DFT results

When CSi3 (R3m) is calculated with DFT (PBEsol), the volume per atom is 14 Å³ per atom. When orthorhombic Mg3Cu5 intermetallic (#21) (uniaxially strained by -1% along [001]) is calculated with DFT (PBEsol), the volume per atom is 14 Å³ per atom. When Pb3SSe2 (P-3m1) is calculated with DFT (PBEsol), the volume per atom is 27 Å³ per atom. We ran DFT (PBE) on tetragonal manganese cobalt carbide Mn3Co5C2 (#127) and found that its volume per atom is 10 Å³ per atom. When trigonal SiGe (#156) is calculated with DFT (PBEsol), the volume per atom is 21 Å³ per atom. We ran PET-OMat-S (machine-learned potential) on cubic FePtPd2 intermetallic (#225) (pressure: 6 GPa) and found that its volume per atom is 15 Å³ per atom. In the lab, unstrained ZrTe (P-6m2) shows a volume of 23.63 Å³/atom (diffraction). We ran DFT-LDA on WC-type ZrTe ((0001) plane strained biaxially by +1.5%) and found that its volume per atom is 23 Å³ per atom. When rhombohedral Na2Li2OSe (#160) is calculated with DFT (PBEsol), the volume per atom is 17 Å³ per atom. When TaWSe4 (P-6m2) (+1.5% biaxial strain in the (0001) plane) is calculated with PBE+D3(BJ), the volume per atom is 21 Å³ per atom. Measurements on NaC (I41/acd) find a volume of 18.01 Å³/atom (diffraction). When tetragonal sodium carbide NaC (#142) is calculated with DFT (PBE), the volume per atom is 18 Å³ per atom. We ran SevenNet-0 (machine-learned potential) on orthorhombic hafnium niobium oxide Hf3NbO8 (#38) and found that its volume per atom is 11 Å³ per atom. We ran PET-MAD-S 1.6 (machine-learned potential) on tetragonal rhenium molybdenum oxide ReMoO6 (#99) and found that its volume per atom is 13 Å³ per atom.